Formula & Space group & Case & Theory & Remark & Result & measured \\
\hline
rhombohedral LuAlB$_{2}$O$_{6}$ & R-3 & - & TASK & - & calculated largest energy gap near the Fermi level 7.658 eV; calculated energy gap between occupied and unoccupied states 7.658 eV & - \\
monoclinic In$_{2}$GaAs$_{3}$ & Pm & sulfur incorporated on the arsenic sublattice ($\mathrm{S_{As}}$) (site 3 of 6), 1 of 12 replaced & HSE06 & - & calculated largest energy gap near the Fermi level 0.253 eV; calculated energy gap between occupied and unoccupied states 0.000 eV & - \\
beta-InSe & - & zirconium incorporated on the indium sublattice ($\mathrm{Zr_{In}}$), 1 of 16 replaced & HSE06+D3(BJ) & doubtful: the k-mesh, or the interpolation on it, may be too coarse & calculated largest energy gap near the Fermi level 0.980 eV; total spin moment m$_{s}$ of the cell 0.500 μ_B; maximum local spin moment 0.206 μ_B & undoped InSe (P63/mmc): band gap = 1.34 eV (single crystal, 17 K, optical absorption edge) \\
rhombohedral In$_{3}$Ga$_{4}$P$_{7}$ & R3m & neutral phosphorus antisite on the gallium site ($\mathrm{P_{Ga}}$) (site 1 of 4), 42-atom supercell & HSE06 & - & calculated largest energy gap near the Fermi level 0.552 eV; calculated energy gap between occupied and unoccupied states 0.552 eV & - \\
orthorhombic ZnGeN$_{2}$ & Pna2$_{1}$ & tin incorporated on the germanium sublattice ($\mathrm{Sn_{Ge}}$), 1 of 8 replaced & HSE06 & - & calculated largest energy gap near the Fermi level 2.968 eV; calculated energy gap between occupied and unoccupied states 2.968 eV & undoped ZnGeN2 (Pna21): band gap = 3.2 eV \\
Sr4BiTe2Br & I4/mmm & S substituting for Br, 1 in 4 & HSE06 & doubtful: the run may have ended in a false, metastable or unconverged electronic or spin state & calculated largest energy gap near the Fermi level 1.645 eV; calculated energy gap between occupied and unoccupied states 0.000 eV & - \\
rhombohedral Mg$_{2}$STe & R3m & - & HISS+SOC & - & calculated largest energy gap near the Fermi level 2.397 eV; calculated energy gap between occupied and unoccupied states 2.397 eV & - \\
monoclinic KCuH$_{2}$ & C2/m & neutral hydrogen vacancy defect ($\mathrm{v_{H}}$) (site 1 of 2), 32-atom supercell & HSE06 & - & calculated largest energy gap near the Fermi level 0.811 eV; calculated energy gap between occupied and unoccupied states 0.811 eV; total spin moment m$_{s}$ of the cell 1 μ_B; maximum local spin moment 0.022 μ_B & - \\
orthorhombic In$_{2}$GaAlN$_{4}$ & Amm2 & - & HSE06 & - & calculated largest energy gap near the Fermi level 1.844 eV; calculated energy gap between occupied and unoccupied states 1.844 eV & - \\
Zn5SeTe4 & I-4m2 & Ga substituting for Zn (site 2 of 3), 1 in 15 & HSE06 & - & calculated largest energy gap near the Fermi level 1.539 eV; calculated energy gap between occupied and unoccupied states 0.000 eV & - \\
orthorhombic Zn$_{6}$SeTe$_{5}$ & Pmm2 & cadmium incorporated on the zinc sublattice ($\mathrm{Cd_{Zn}}$) (site 1 of 4), 1 of 12 replaced & HSE06 & - & calculated largest energy gap near the Fermi level 1.899 eV; calculated energy gap between occupied and unoccupied states 1.899 eV & - \\
monoclinic Sr$_{2}$GeO$_{4}$ & P2$_{1}$/c & - & LDA & - & calculated largest energy gap near the Fermi level 3.600 eV; calculated energy gap between occupied and unoccupied states 3.600 eV & - \\